Calculated properties

- U3NbSb5 in P63/mcm: r²SCAN+rVV10 V/N 25.2 A^3/atom
- L21 ScAu2Al: DFT-r2SCAN V/N 17.6 A^3/atom
- NaCdF3 in Pna2_1, No. 33: DFT-r2SCAN V/N 13.7 A^3/atom
- Lu4W3Mo3O24 in P1, No. 1: DFT-r2SCAN V/N 13.0 A^3/atom
- Cs2Zn3Se4 in Ibam, No. 72: r²SCAN+rVV10 V/N 28.1 A^3/atom
- Ta3I6Br in I4/m, No. 87: r²SCAN+rVV10 V/N 33.0 A^3/atom
- VSiP in P4/nmm, No. 129: DFT (LDA) V/N 12.7 A^3/atom
- K2CuAuBr6 in I4/m, No. 87, no spin: r²SCAN+rVV10 V/N 29.1 A^3/atom
- Yb4Sb2O in I4/mmm: DFT-r2SCAN V/N 24.6 A^3/atom
- HfNF in P6_3/mmc, No. 194: DFT-r2SCAN V/N 13.6 A^3/atom
- Na2TiTeO6 in R3: DFT-HSE06 V/N 12.4 A^3/atom
- Th2TeBr2 in R-3m: r²SCAN+rVV10 V/N 30.2 A^3/atom
- LiCoPO4 in Cc, No. 9: r²SCAN+U V/N 12.1 A^3/atom [observed: LiCoPO4 (Pnma): volume 10.15 Å³/atom (243 K, diffraction)]
- Rb3FeF5 in P4/mmm, No. 123: r²SCAN+U V/N 18.7 A^3/atom
- KNa2N in Fm-3m: DFT-r2SCAN V/N 16.3 A^3/atom
- GaAlCl4 in Pnna, No. 52: r²SCAN+rVV10 V/N 26.2 A^3/atom
- K3CoMnS3 in Pm: DFT-r2SCAN V/N 25.7 A^3/atom
- Cu2MnFeS4 in I-42m: DFT-r2SCAN V/N 19.0 A^3/atom
- CrHfTaO6 in P42nm: DFT-PBE V/N 11.7 A^3/atom
- SrFeO3 in R-3m, No. 166: r²SCAN+U V/N 12.3 A^3/atom
- LiVCl3 in P6_3/mmc, No. 194: r²SCAN+U+rVV10 V/N 28.9 A^3/atom
- Y2ZrAs2 in P4/mbm, No. 127: DFT-PBE V/N 22.5 A^3/atom
- LuNi4Al8 in I4/mmm, No. 139: DFT-r2SCAN V/N 13.9 A^3/atom
- Cs2NaGaF6 in I-4: DFT-r2SCAN V/N 18.4 A^3/atom